Computed values

CsBiO3 [Pm-3m] by the learned potential PET-MAD, at its own relaxed structure and not DFT's -> volume, as a learned potential alone relaxes it 16.40 Å³ per atom, formation energy, as a learned potential alone relaxes it -1.054 eV per atom, energy above rivals, as a learned potential alone relaxes it 184 meV per atom
trigonal HfO2 [P-3m1], no spin by PBE -> formation energy -3.23 eV/atom [experiment: HfO2 (monoclinic, P21/c): formation enthalpy = -1113 kJ/mol, or -3.845 eV/atom (298 K)]
orthorhombic MnTeO3 [Pnma] by PBEsol -> volume 12.4 Å³/atom
rhombohedral Ba5Sb2O9Cl2 [R-3m] by r2SCAN -> formation energy -2.54 eV/atom
Ni2Bi2Sb [P63/mmc] by r2SCAN -> volume 21.7 Å³/atom
hexagonal Ta3Mo3BP2 [P-62m], compare: mixture by BEEF-vdW -> formation energy in BEEF-vdW -0.625 eV per atom, spread of the formation energy over BEEF-vdW's ensemble 0.135 eV per atom, spread of the energy above the mixture of its competing phases 56 meV per atom, share of the ensemble in which it lies below the mixture of its competing phases 62 %
orthorhombic Si3CON2 [Pmc2_1] by r2SCAN -> magnetic moment 0.00 μB/atom
triclinic Ca2HgTeO6 [P-1] by PBEsol -> density 6.18 g/cm³
cubic Zr8Fe4B [Fd-3m], u: 6.9, double counting: fixed, kelvin: 600 by PBEsol+DMFT at 600 K with U = 6.9 eV and a fixed double counting -> magnetic ions' share of the states at the poorer edge of the gap by DMFT, taken as 0 if there is no gap or a wide band sets it 0.0 %
cubic Rb2LiEuCl6 [Fm-3m] by r2SCAN (remark: the magnetic order is undecided) -> magnetic moment 0.60 μB/atom
Rb2C2O4 [Cmmm] by HSE06 -> calculated least direct gap 4.86 eV
monoclinic AgNiPdF5 [Pm] by r2SCAN+U -> magnetic moment 0.00 μB/atom
K2CrP2 [Ibam] by r2SCAN -> density 2.34 g/cm³, cohesive energy 2.90 eV/atom
rhombohedral KNaMnS6 [R3] by r2SCAN -> density 2.66 g/cm³, energy above competing phases 64 meV/atom, cohesive energy 3.27 eV/atom
orthorhombic NaCdI3 [Fmmm] by HSE06 -> volume 64.9 Å³/atom
monoclinic Bi2Si2O7 [P2_1/c] by DD-r2SCANH with spin-orbit coupling -> excess of the least direct gap over the band gap by DD-r2SCANH 0.03 eV
tetragonal LaCuOTe [P4/nmm] by HSE06 -> calculated least direct gap 2.29 eV, density 6.98 g/cm³, energy above competing phases -35 meV/atom [experiment: band gap = 2.3 eV (ZrCuSiAs type, direct)]
trigonal CoPdS2Br2 [P-3m1] by r2SCAN+rVV10 -> volume 21.4 Å³/atom
rhombohedral Ca2ZrN2 [R-3m] by r2SCAN+rVV10 -> calculated band gap 0.00 eV
monoclinic CoNbO4 [P2/c] by r2SCAN+U -> volume 10.0 Å³/atom [experiment: CoNbO4 (C2/m): volume = 11.76 Å³/atom (diffraction)]
hexagonal TlPdF3 [P6_3/mmc] by r2SCAN -> density 7.34 g/cm³, energy above competing phases 58 meV/atom, cohesive energy 3.38 eV/atom [experiment: TlPdF3 (perovskite, Pm-3m): density = 7.67 g/cm³ (X-ray)]
EuNi4Cu [P-6m2] by r2SCAN -> calculated band gap 0.00 eV
rhombohedral Li2MgTi3O8 [R-3m] by r2SCAN+U -> density 3.48 g/cm³, energy above competing phases 29 meV/atom
monoclinic ScCr2F7 [C2/m] by r2SCAN+U -> calculated least direct gap 3.14 eV